| Compound | Symmetry | System | Method | Remark | Result | experimental value |
|---|---|---|---|---|---|---|
| tantalum(IV) carbide | - | (11-20)-oriented film, ≈8 Å thick, Ta → Nb substitution at the outermost Ta sites | PBEsol | - | work function Φ 3.79 eV | - |
| B2 cobalt monoaluminide(110) surface | Pm-3m, no. 221 | slab thickness = 10.1 Å | LDA | - | N(E) within ~0.2 eV of E_F 0.620 states/eV per atom | - |
| InLiOTe | Pmm2, no. 25 | tin at the indium position (Sn_In), site fraction 1/8 | PBE | doubtful: it includes the strain energy of another functional's geometry | energy of substitution 0.17 eV | - |
| lead(II) selenite(001) surface | P2_1/m, no. 11 | slab thickness = 12.8 Å | PBE | - | ionisation energy 5.86 eV | - |
| CoAuSi2 | Pmn21 | (100) surface, 3.5 Å film | PBE | doubtful | N(E) within ~0.2 eV of E_F 0.393 states/eV per atom | - |
| hafnium tantalum tungsten nitride (Hf3Ta2WN6) | P-6, no. 174 | - | SevenNet-0 (machine-learned potential) | - | C44 64.98 GPa; highest Γ-point phonon frequency of the simulation cell 602.1 cm-1; enthalpy of mixing ΔH_mix from the P3 end members HfWN2 and HfTaN2 19.08 meV/atom; Hill-averaged Poisson ratio 0.387; v_L (polycrystal) 4.971 km/s; transverse acoustic velocity v_T in polycrystalline form 2.133 km/s | - |
| CaPt5 intermetallic | P6/mmm, no. 191 | zirconium at the calcium position (Zr_Ca), site fraction 1/6 | PBE | - | N(E) within ~0.4 eV of E_F 0.668 states/eV per atom | - |
| gallium aluminum oxide (Ga3AlO6) | R3, no. 146 | zinc at the gallium position (Zn_Ga) (site 1 of 3), site fraction 1/12 | HSEsol | - | calculated largest E_g near the Fermi energy 4.585 eV; calculated E_LUMO − E_HOMO 0.000 eV; net spin magnetization integrated over the cell 1 μB; maximum spin magnetic moment on a single atom 0.114 μB | Al0.5Ga1.5O3 (alloy, monoclinic beta, C2/m): band gap = 5.15 eV (film, XPS energy loss onset) |
| platinum cobalt oxide (PtCoO2) | R-3m, no. 166 | copper at the cobalt position (Cu_Co), dopant: Cu, 25% | PBE | - | length of lattice vector a 2.873 Å; unit cell dimension c 18.01 Å; avg. dopant–NN distance (6 neighbors) 1.998 Å; relative variation of the volume per atom 1.879 % | - |
| ruthenium nickel germanide (RuNiGe2) | P2_1, no. 4 | (100)-oriented surface, slab thickness = 14.3 Å | PBE | - | mean distance to the closest neighbouring atom 2.437 Å; slab thickness between the outermost nuclei 12.91 Å; smallest interatomic separation 2.373 Å | - |
| rubidium lutetium selenide (RbLuSe2) | R-3m, no. 166 | - | PBE | - | length of lattice vector a 4.164 Å; unit cell dimension c 23.93 Å | a = 4.129, c = 23.614 Å (153 K, X-ray diffraction) |
| Ge2SSe | Pmc2_1, no. 26 | atomically thin sheet, 2-layer stack | rVV10 | doubtful | effective mass of electrons 0.38 m₀ | - |